Simulation summary

Within r2SCAN+D4, the bismuth telluride Bi2Te3 [R-3c, #167] is found to have a volume of 38 Å³ per atom. In experiments on Bi2Te3 (R-3m), the volume is 33.87 Å³/atom (diffraction).
SnZrSe3Te [P3m1] was studied in r2SCAN+rVV10, where its volume equals 27 Å³ per atom.
Within CHGNet 0.3.0 (machine-learned potential), Hg2Cu4SiGeS8 [Pm, #6] is found to have a volume of 20 Å³ per atom.
CsCd4P3 [P4/mmm] was studied in PET-OMat-S (machine-learned potential), where its volume equals 27 Å³ per atom.
Within hybrid DFT (HSE06), SiGeO4 [P1, #1] (at 6 GPa) is found to have a volume of 12 Å³ per atom.
Within r2SCAN+SOC, the niobium molybdenum boride NbMoB2 [Pmc2_1, #26] is found to have a volume of 11 Å³ per atom.
W2S3Te [P3m1, #156] (-2% uniaxial strain along [11-20]) was studied in vdW-DF2, where its volume equals 22 Å³ per atom.
Within AM05, BaCu2GeS4 [P3121] (at 1 GPa) is found to have a volume of 21 Å³ per atom. Measurements on BaCu2GeS4 (P31) at ambient pressure find a volume of 21.65 Å³/atom (diffraction).